Simulation summary

Calculations on cubic Cs2KMnF6 with optB88-vdW yield a net magnetic moment μ of 0.4 Bohr magnetons per atom.
Calculations on UB4 [P4/mbm] with revTPSS yield a net magnetic moment μ of 0.0 Bohr magnetons per atom.
Calculations on orthorhombic barium iodide [Pnma, no. 62] with vdW-DF-cx yield a cell volume per atom of 41 Å³/atom. Measurements on it find a volume of 42.18 Å³/atom (diffraction).
With revPBE+D3, we obtain for B1 cesium hydride a shear modulus of a randomly oriented polycrystal of 7.14 GPa, a Young's modulus (isotropic average) of 16.9 GPa, a Poisson coefficient ν in the isotropic approximation of 0.184, a c11 of 22.0 GPa, a c12 of 2.3 GPa and a c13 of 2.3 GPa.
With B3LYP, we obtain for C [Fd-3m] (remark: without LO-TO splitting) a highest Γ-point phonon frequency of 1339 cm^-1. Experimentally, C (Fd-3m) has a highest zone-centre phonon of 1333 cm⁻¹ (diamond, single crystal, confocal micro-Raman).
Calculations on D88 Zr5Si3 with r²SCAN+D3 yield a speed of sound for longitudinal waves of 6.63 km/s, a shear-wave speed of 3.95 km/s and a TD of 487 K. In the lab, it shows a Debye temperature of 434 K (calorimetric, low-temperature specific heat).
With HSE06+D3, we obtain for hexagonal chromium monohydride (remark: in its own antiferromagnetic order) a net magnetic moment μ of 0.0 Bohr magnetons per atom.
With revPBE+D3, we obtain for marcasite-type ruthenium diantimonide [Pnnm, no. 58] a cell volume per atom of 21 Å³/atom. In experiments on it, the volume is 21.05 Å³/atom (diffraction).